How well do first-principles methods describe NaBa4B3N6 (Im-3m)?

Lattice constant a: calculated: r²SCAN 7.909 Å | experiment: 7.917 Å (X-ray diffraction); 7.917 Å (diffraction)
Density: calculated: r²SCAN+rVV10 4.68 g/cm³; GGA-PBE 4.55 g/cm³; r²SCAN 4.62 g/cm³; GGA-PBEsol 4.75 g/cm³ | experiment: 4.61 g/cm³ (cubic, calculated from X-ray cell)
Volume: calculated: r²SCAN+rVV10 17.45 Å³/atom; SG4 17.15 Å³/atom; DFT-LDA 16.82 Å³/atom; rVV10 18.01 Å³/atom; LAK 18.16 Å³/atom; GGA-PBE 17.94 Å³/atom; r²SCAN 17.7 Å³/atom; PET-OMat-S (machine-learned potential) 18.23 Å³/atom; GGA-PBEsol 17.19 Å³/atom | experiment: 17.72 Å³/atom (diffraction)